Calculated properties

1. ordered GeS0.5Se0.5 (Pmc2_1), isolated sheet, 4L: DFT (PBEsol) theoretical E_g (direct) 0.879 eV; vs expt.: bulk GeS0.5Se0.5 (alloy, Pnma): smallest direct gap = 1.38 eV (polarised absorption and photoreflectance)